Computed values

formula & space group & case & lab value & functional & remark & calculated band gap [eV] \\
\hline
Al$_3$PAs$_2$ & P$\bar{3}$m1 & - & - & rVV10 & - & 0.00 \\
La$_4$Se$_3$ (lanthanum selenide) & R$\bar{3}$m & - & - & HSE06 & - & 0.00 \\
Y3CoZn2Al3 & P-62m & - & - & GGA-PBEsol & - & 0.00 \\
Ag$_6$PO$_5$Br & F$\bar{4}$3m & - & - & vdW-DF & - & 0.00 \\
Pb$_3$CdS$_4$ (lead cadmium sulfide) & P4/mmm & P4/mmm order & - & sX-LDA & - & 0.39 \\
C4H9NO4Se & Pc & - & - & rVV10 & - & 3.54 \\
LaFCl2 & R3m & +0.5% uniaxial strain along [1-100] & - & rev-vdW-DF2 & doubtful: the pseudopotential, basis or grid may have caused an error & 4.30 \\
Mn (manganese) & Im$\bar{3}$m & at 10 GPa & Mn (β, P4132) at ambient pressure: band gap 0 eV (metallic, no gap) & WC & - & 0.00 \\
TaPdTe$_4$ (tantalum palladium telluride) & Cm & on the lattice of VPdTe4 & - & rev-vdW-DF2 & - & 0.00 \\
RbFeO6I & P312 & at 20 GPa & - & HSE06 & - & 3.37 \\
Sc$_4$In$_3$N$_7$ (scandium indium nitride) & I4mm & - & - & vdW-DF-C09 & - & 0.26 \\
RuFeLaBaO$_6$ & I$\bar{4}$ & - & - & GGA-PBEsol & doubtful: a missing or small moment may come from starting with too little spin, or none & 0.00 \\
Fe & Fm-3m & +3.6% shear strain between [001] and [110] & unstrained Fe (Im-3m): band gap 0 eV (a metal, no gap) & GGA-PBEsol & - & 0.00 \\
Mg2Cd2ZnTe5 & Cm & - & - & B1WC & - & 2.28 \\
WN (tungsten mononitride) & P6$_3$mc & started as P63mc & - & LAK & - & 0.00 \\
Zr-Hf-Al compound ZrHf$_2$Al$_4$ & I4/mmm & on the lattice of ZrTa2Al4 & - & r²SCAN & - & 0.00 \\
1T-PdSe2 & P-3m1 & - & PdSe2 (Pbca): band gap 0.4 eV (thermal gap) & HSE12 & - & 0.00 \\
L10 GaMn & - & - & - & OFR2 & not the ground state & 0.00 \\
Zn$_2$MnCdBaAs$_2$O$_2$ & I4mm & on the lattice of BaSrMnZn2As2O2 & - & HSE06 & - & 0.00 \\
Hf-Mn-Cu compound Hf$_5$Mn$_4$Cu & P4/mmm & +1.2% uniaxial strain along [110] & - & SOGGA & - & 0.00 \\
SiSb$_4$Se$_7$ & P$\bar{3}$m1 & - & - & r²SCANh & doubtful & 0.44 \\
CrPd$_5$Te (chromium palladium telluride) & P4/mmm & - & - & PBEsol+DMFT & - & 0.00 \\
Co4CuSe8 & F-43m & +2.4% uniaxial strain along [001] & - & vdW-DF3-opt1 & - & 0.00 \\
Nb-Mo compound Nb$_{10}$Mo & C2/m & at 4 GPa & - & r²SCAN+SOC & - & 0.00 \\
WGeSi2O8 & P3 & - & - & GGA-PBEsol & - & 0.00 \\
CdPb4S5 & I4/mmm & - & - & HSE06 & - & 1.20 \\
In & I4/mmm & - & band gap 0 eV (a metal, no gap) & HSE06 & - & 0.00 \\
GaInSSe & R3m & +1.6% biaxial strain in the (0001) plane, other dimensions held & - & r²SCAN+rVV10 & - & 0.87 \\
W$_4$S$_4$Te$_3$Se & Cm & -2.4% uniaxial strain along [010], other dimensions held & - & r²SCAN+D3(BJ) & - & 0.00 \\
rhombohedral TaBiBa$_2$O$_6$ & - & - & TaBiBa2O6 (R-3): band gap 3.2 eV (film, 40 nm, optical absorption) & AM05 & - & 2.49 \\
anti-NiAs-type niobium nitride & - & at 1.5 GPa, started as NiAs type & NbN (δ, cubic, Fm-3m) at ambient pressure: band gap 0 eV (a metal, no gap) & GGA-PBEsol & - & 0.00 \\
CuPdPTe$_2$ & Cmc2$_1$ & - & - & r²SCAN & - & 0.00 \\